First-principles data

Q: What does PBEsol give for AlCaHSi (P3m1) (-2% (0001) biaxial strain)?
A: The transverse wave speed c_T in a polycrystalline solid is 4.215 km/s and the Debye temperature from elastic constants is 547.0 K.

Q: What does PBEsol give for Hg4Te3Se (P-43m)?
A: The transverse wave speed c_T in a polycrystalline solid is 1.312 km/s and the Debye temperature from elastic constants is 136.8 K.

Q: What does PBEsol give for CdHg3S4 (P-43m)?
A: The transverse wave speed c_T in a polycrystalline solid is 1.532 km/s and the Debye temperature from elastic constants is 175.2 K.

Q: What does PBEsol give for hexagonal SZn (+2.25% (0001) biaxial strain)?
A: The transverse wave speed c_T in a polycrystalline solid is 2.857 km/s and the Debye temperature from elastic constants is 351.1 K.
In experiments on unstrained SZn (F-43m), the Debye temperature is 346 K (from elastic constants, from measured elastic constants). In experiments on unstrained SZn (sphalerite, F-43m), the transverse speed of sound is 2.56 km/s (mean value for mineral).

Task: estimate the PBEsol result for Bi2SeTe3Tl2 (Cm).
Answer: transverse wave speed c_T in a polycrystalline solid 1.587 km/s and Debye temperature from elastic constants 164.7 K

Task: estimate the PBEsol result for Mg3TiB8 (P6/mmm).
Answer: transverse wave speed c_T in a polycrystalline solid 6.923 km/s and Debye temperature from elastic constants 1085 K

Q: What does PET-OMAD-S (machine-learned potential) give for FHK2 (P4/mmm)?
A: The transverse wave speed c_T in a polycrystalline solid is 2.606 km/s and the Debye temperature from elastic constants is 316.9 K.

Q: What does PET-OMAD-S (machine-learned potential) give for CoRh2Al3 (P-3m1)?
A: The transverse wave speed c_T in a polycrystalline solid is 3.524 km/s and the Debye temperature from elastic constants is 503.4 K.

Q: What does PET-OMAD-S (machine-learned potential) give for HfN4Sc3 (Pm-3m)?
A: The transverse wave speed c_T in a polycrystalline solid is 5.069 km/s and the Debye temperature from elastic constants is 743.8 K.

Task: estimate the PBEsol result for GaBPSb (P3m1).
Answer: transverse wave speed c_T in a polycrystalline solid 3.574 km/s and Debye temperature from elastic constants 440.8 K

Q: What does PBEsol give for PSb3Sc4 (Pm-3m)?
A: The transverse wave speed c_T in a polycrystalline solid is 2.881 km/s and the Debye temperature from elastic constants is 335.8 K.

Q: What does PBEsol give for B6HfTi2 (R-3m)?
A: The transverse wave speed c_T in a polycrystalline solid is 6.079 km/s and the Debye temperature from elastic constants is 957.7 K.

Task: estimate the PBEsol result for Al3As4In (R3m).
Answer: transverse wave speed c_T in a polycrystalline solid 2.885 km/s and Debye temperature from elastic constants 330.9 K

Q: What does PBEsol give for IIn (Cmcm) (3 GPa)?
A: The transverse wave speed c_T in a polycrystalline solid is 1.567 km/s and the Debye temperature from elastic constants is 165.8 K.

Task: estimate the PET-OMAD-S (machine-learned potential) result for Al2CoOs (P4/mmm).
Answer: transverse wave speed c_T in a polycrystalline solid 3.432 km/s and Debye temperature from elastic constants 489.8 K

Q: What does PBEsol give for Al2As2InSb (I-4m2)?
A: The transverse wave speed c_T in a polycrystalline solid is 2.611 km/s and the Debye temperature from elastic constants is 289.8 K.

Q: What does MEAM (force field) give for CuPd3 (Pm-3m)?
A: The transverse wave speed c_T in a polycrystalline solid is 2.092 km/s and the Debye temperature from elastic constants is 292.9 K.

Task: estimate the PET-OMAD-S (machine-learned potential) result for Y4Se3S (Pm-3m).
Answer: transverse wave speed c_T in a polycrystalline solid 2.277 km/s and Debye temperature from elastic constants 270.5 K

Task: estimate the PET-OMAD-S (machine-learned potential) result for Sr4Te3Se (Pm-3m).
Answer: transverse wave speed c_T in a polycrystalline solid 2.141 km/s and Debye temperature from elastic constants 217.6 K

Task: estimate the PBEsol result for AlN2Sc (R-3m) (-2.4% (0001) biaxial strain).
Answer: transverse wave speed c_T in a polycrystalline solid 6.479 km/s and Debye temperature from elastic constants 1013 K

Q: What does PBEsol give for AlB2N2P (I-4m2)?
A: The transverse wave speed c_T in a polycrystalline solid is 7.199 km/s and the Debye temperature from elastic constants is 1124 K.

Q: What does PBEsol give for L10 AuPd (P4/mmm)?
A: The transverse wave speed c_T in a polycrystalline solid is 1.802 km/s and the Debye temperature from elastic constants is 241.7 K.

Q: What does PBEsol give for zinc-blende ILi?
A: The transverse wave speed c_T in a polycrystalline solid is 1.149 km/s and the Debye temperature from elastic constants is 121.8 K.
In experiments on ILi (Fm-3m), the transverse speed of sound is 1.608 km/s (isotropic speed) and the Debye temperature is 200 K (from the low-temperature heat capacity).

Q: What does PET-OMAD-S (machine-learned potential) give for InN2Zr (P4/mmm)?
A: The transverse wave speed c_T in a polycrystalline solid is 3.404 km/s and the Debye temperature from elastic constants is 488.7 K.

Task: estimate the PBEsol result for Cd4SeS3 (Cm).
Answer: transverse wave speed c_T in a polycrystalline solid 1.802 km/s and Debye temperature from elastic constants 205.2 K

Q: What does PBEsol give for GaB2P3 (I-4m2)?
A: The transverse wave speed c_T in a polycrystalline solid is 5.280 km/s and the Debye temperature from elastic constants is 718.5 K.

Q: What does PBEsol give for LiNa2O6Rh3 (C2/m)?
A: The transverse wave speed c_T in a polycrystalline solid is 3.258 km/s and the Debye temperature from elastic constants is 496.7 K.

Task: estimate the PBEsol result for MgO2Zn (R-3m) (+3% (0001) biaxial strain).
Answer: transverse wave speed c_T in a polycrystalline solid 3.713 km/s and Debye temperature from elastic constants 573.9 K

Task: estimate the PBEsol result for Al2GaN4Sc (P4mm) (uniaxial [001] strain of +2%).
Answer: transverse wave speed c_T in a polycrystalline solid 5.773 km/s and Debye temperature from elastic constants 896.0 K

Q: What does PBEsol give for Al2CoRu (P4/mmm)?
A: The transverse wave speed c_T in a polycrystalline solid is 4.145 km/s and the Debye temperature from elastic constants is 593.2 K.

Task: estimate the LDA result for AlAsIn2P2 (I-4m2).
Answer: transverse wave speed c_T in a polycrystalline solid 2.779 km/s and Debye temperature from elastic constants 321.2 K

Task: estimate the PBEsol result for Ba2HN (R-3m) (+1% (0001) biaxial strain).
Answer: transverse wave speed c_T in a polycrystalline solid 2.029 km/s and Debye temperature from elastic constants 234.1 K